Calculated properties

(11-20) In<sub>2</sub>CS surface in R3m, 7.7 Å film; GGA-PBE; electron affinity χ: 4.4 eV
KNbO<sub>3</sub> (potassium niobate) in Amm2, neutral missing Nb atom (VNb), 30-atom cell, from the pure elements; GGA-PBE (remark: doubtful: it includes the strain energy of another functional's geometry); formation enthalpy: 12.7 eV
(10-10) PbSnS<sub>2</sub> surface in R-3m, 5.9 Å film; DFT-LDA; electron affinity χ: 4.3 eV
face-centered cubic gold; GGA-PBE; mean density of states in a window of roughly ±0.4 eV centred on E<sub>F</sub>: 0.332 states/eV per atom; G<sub>Hill</sub>: 18.78 GPa; aggregate Young's modulus Y (VRH): 53.90 GPa; elastic stiffness coefficient c<sub>11</sub>: 154.1 GPa; elastic stiffness coefficient c<sub>12</sub>: 131.6 GPa; elastic stiffness coefficient c<sub>44</sub>: 26.41 GPa [measured: shear modulus = 27 GPa, Young's modulus = 78 GPa (293 K), C11 = 186 GPa (fcc, single crystal, 298 K), C12 = 163 GPa (fcc, 298 K), C44 = 42.4 GPa (cubic, 298 K)]
GeSnO<sub>4</sub> in Cmmm, Cl incorporated on the O sublattice (ClO) (next to 2 Ge and 1 Sn), 1 in 16; PBE+D3(BJ) (remark: doubtful: it includes the strain energy of another functional's geometry); energy of substitution: 3.1 eV
Na3ICl2 in C2/c; GGA-PBEsol; formation energy from the elements: -1.7 eV atom⁻¹
(11-20) ZnInAlO<sub>4</sub> surface in R3m, 6.6 Å film; HSE03; calculated bandgap energy: 3.0 eV
LaPd<sub>5</sub> in P6/mmm, neutral missing Pd atom (VPd) (6-fold site), 36-atom cell; GGA-PBE; mean density of states in a window of roughly ±0.4 eV centred on E<sub>F</sub>: 0.731 states/eV per atom
MgS (magnesium sulfide) in P6<sub>3</sub>mc; B3LYP; calculated maximum gap around the Fermi energy: 4.995 eV; calculated energy gap between occupied and unoccupied states: 4.995 eV
(001) pyrite-type ruthenium diselenide surface, 11.9 Å film; DFT-LDA (remark: doubtful: it includes the strain energy of another functional's geometry); specific surface energy: 1.3 J/m^2
TiNiSi4 in R-3m, neutral Si-on-Ti antisite, 24-atom cell, from the pure elements; WC (remark: doubtful: it includes the strain energy of another functional's geometry); formation enthalpy: 3.2 eV
(11-20) WMoN<sub>2</sub> surface in P3m1, 7.3 Å film; GGA-PBE; mean density of states in a window of roughly ±0.2 eV centred on E<sub>F</sub>: 0.460 states/eV per atom